Au2CuTaTe4 (P-42m, tetragonal)
functional: hybrid DFT (HSE06)
theoretical smallest direct gap: 1.94 eV

BaO8Si2Sr3 (P-1, triclinic)
functional: hybrid DFT (HSE06)
theoretical smallest direct gap: 6.39 eV

O3PbSn (P6_3mc, hexagonal)
functional: DFT (r2SCAN)
theoretical smallest direct gap: 3.17 eV
experimental value: O3PbSn (Fd-3m): band gap = 2.8 eV (powder, UV-vis diffuse reflectance)

AlO4V (C2/m, monoclinic)
functional: hybrid DFT (HSE06)
theoretical smallest direct gap: 3.91 eV

Be2S4Si (I-4, tetragonal)
functional: hybrid DFT (HSE06)
theoretical smallest direct gap: 3.54 eV

TiSn2O6 (P42/mnm)
functional: hybrid DFT (HSE06)
theoretical smallest direct gap: 3.58 eV
theoretical Eg^SOC: 3.58 eV
volumetric mass density: 6.15 g cm⁻³
decomposition energy ΔEd (compound minus competing phases): 39 meV per atom

BeLiSb (F-43m, cubic)
functional: hybrid DFT (HSE06)
theoretical smallest direct gap: 2.63 eV
theoretical Eg^SOC: 1.30 eV

Cd2HgS2Se (Cmc2_1, orthorhombic)
functional: hybrid DFT (HSE06)
theoretical smallest direct gap: 1.39 eV

TeO2 (P42/mnm)
functional: hybrid DFT (HSE06)
theoretical smallest direct gap: 1.09 eV
volumetric mass density: 6.18 g cm⁻³
experimental value: TeO2 (alpha-TeO2 (paratellurite), P41212): smallest direct gap = 3.79 eV (powder, diffuse reflectance spectroscopy); TeO2 (paratellurite, P41212): density = 5.99 g/cm³ (298 K)

B2O4Zn (I-4, tetragonal)
functional: hybrid DFT (HSE06)
theoretical smallest direct gap: 7.35 eV

CdCeN2 (P3m1, trigonal)
functional: hybrid DFT (HSE06)
theoretical smallest direct gap: 2.97 eV
volumetric mass density: 7.38 g cm⁻³
decomposition energy ΔEd (compound minus competing phases): 151 meV per atom

NaSmW2O8 (I-4)
functional: hybrid DFT (HSE06)
remark: 4f levels left out
theoretical smallest direct gap: 5.56 eV
theoretical Eg^SOC: 5.44 eV

ScAlO3 (C2/m)
functional: hybrid DFT (HSE06)
theoretical smallest direct gap: 6.37 eV

Au3AsS3 (P-43m)
functional: hybrid DFT (HSE06)
theoretical smallest direct gap: 2.13 eV

BiO2Tl (Cm, monoclinic)
functional: hybrid DFT (HSE06)
theoretical smallest direct gap: 1.08 eV

HfV2O7 (R-3)
functional: r2SCAN+U+rVV10
theoretical smallest direct gap: 3.20 eV